Task: estimate the HSE06 result for trigonal Ge2SnS2Te (P-3m1).
Answer: computed bandgap energy 0.23 eV

Q: What does HSE06 give for trigonal RbCdInCl6 (P312) (remark: doubtful)?
A: The hole effective mass m_h* harmonically averaged over directions is 6.334 mₑ.

Task: estimate the LDA result for rhombohedral As2S2Se (R-3m) (biaxially strained by +1.5% in the (0001) plane).
Answer: hole effective mass m_h* harmonically averaged over directions 0.563 mₑ

Q: What does SevenNet-0 (machine-learned potential) give for orthorhombic MnAu5 (Pmmn) (+2.4% biaxial (100) strain at constant perpendicular cell length)?
A: The elastic strain energy is 13.87 meV/atom and the average of the two in-plane principal stresses (tension taken as positive) is 4.981 GPa.

Task: estimate the WC result for tetragonal Fe2AlSi (P4/mmm).
Answer: N(E) within ~0.2 eV of E_F 0.905 states/eV per atom and ⟨v_F⟩ 2.729 10⁵ m/s

Q: What does SG4 give for tetragonal MgPb4SSe4 (I4/m) (+1% biaxial (001) strain at constant perpendicular cell length)?
A: The hole effective mass m_h* harmonically averaged over directions is 0.186 mₑ, the elastic strain energy is 2.340 meV/atom and the average of the two in-plane principal stresses (tension taken as positive) is 1.430 GPa.

Measurements on CoGe (P213) find a band gap of 0 eV (metallic, no gap).
Task: estimate the MS-PBEl result for monoclinic CoGe (C2/m).
Answer: computed bandgap energy 0.00 eV

Task: estimate the r2SCAN result for Ru8Ga (I4/mmm).
Answer: mass per unit volume 11.85 g/cm^3, average distance from each atom to its closest neighbor 2.598 angstrom, length of lattice vector a 8.065 angstrom, c-axis lattice parameter 3.786 angstrom and average Ru-site bond length (12 nearest neighbors) 2.679 angstrom